Crystal & Space group & Method & Volume per atom [Å3/atom] & expt. \\
\hline
Zn10Fe3P11S36 & P1 & r²SCAN+rVV10 & 19.8 & - \\
Ag$_2$S$_2$O$_5$ & P1 & r²SCAN+rVV10 & 14.0 & - \\
Rh$_2$Si$_2$Se & P6$_3$/mmc & r²SCAN+rVV10 & 16.0 & - \\
Fe$_4$Co$_4$C & I4/mmm & r2SCAN meta-GGA & 11.1 & - \\
GeS3 & Pna21 & r2SCAN meta-GGA & 25.8 & - \\
Zr$_2$W$_3$B$_3$ & P2$_1$/m & r2SCAN meta-GGA & 13.1 & - \\
Co2Al2S5 & R3m & r²SCAN+rVV10 & 17.0 & - \\
Hf2TaC & P63/mmc & r2SCAN meta-GGA & 16.7 & - \\
LuGaO & Pc & r2SCAN meta-GGA & 15.9 & - \\
Li2Fe2Ru2O9 & Pbcn & r2SCAN meta-GGA & 9.9 & - \\
SnV$_3$O$_9$ & Cc & r²SCAN+U & 16.2 & - \\
FeRu$_3$Os$_2$Al$_4$ & P4/mmm & r2SCAN meta-GGA & 13.2 & - \\
Fe$_3$Ru$_3$Ag & P6/mmm & r2SCAN meta-GGA & 13.6 & - \\
Ag2PtZrO5 & Pnma & r2SCAN meta-GGA & 13.0 & - \\
Cu3WO6 & Pa-3 & r²SCAN+U & 11.8 & volume = 11.75 Å³/atom (diffraction) \\
CaCuMgVSe4 & R3m & r2SCAN meta-GGA & 21.3 & - \\
PtVSbS$_6$ & P2$_1$/m & r²SCAN+rVV10 & 20.4 & - \\
Co2Mo5N8 & P2/m & r2SCAN meta-GGA & 10.2 & - \\
alpha-germanium selenide & Pnma & r²SCAN+rVV10 & 23.7 & volume = 22.91 Å³/atom (diffraction) \\
CrSnF$_7$ & C2/c & r²SCAN+U+rVV10 & 11.8 & - \\
Zr2B2N & P-6m2 & r2SCAN meta-GGA & 11.0 & - \\
CdGa6GeAs8 & F-43m & DFT-LDA & 22.7 & - \\
Mn$_2$TiO$_6$ & P4$_2$/mnm & r²SCAN+U & 9.7 & - \\
Ba$_2$SrAl$_2$N$_4$ & P2$_1$/c & r2SCAN meta-GGA & 17.1 & - \\
CoSnF$_7$ & Pnna & r²SCAN+U+rVV10 & 14.2 & - \\
chromium(II) orthosilicate (Cr$_2$SiO$_4$) & P4$_2$/mcm & r²SCAN+U & 11.9 & Cr2SiO4 (Fddd): volume = 10.89 Å³/atom (diffraction) \\
TaCo$_3$ & P6$_3$/mmc & r2SCAN meta-GGA & 11.8 & TaCo3 (Pm-3m): volume = 12.36 Å³/atom (diffraction) \\
InMo$_3$N$_5$ & Amm2 & r2SCAN meta-GGA & 12.1 & - \\
ScCoNi$_3$As$_4$ & P2$_1$/c & r²SCAN+rVV10 & 14.7 & - \\
bismuth diselenide (BiSe$_2$) & C2/m & r²SCAN+D4 & 30.4 & - \\
AgCuPO4 & C2/m & r²SCAN+rVV10 & 12.0 & AgCuPO4 (P21/c): volume = 11.65 Å³/atom (293 K, diffraction) \\
LaAgSb$_2$O$_5$ & P2$_1$ & r²SCAN+rVV10 & 16.0 & - \\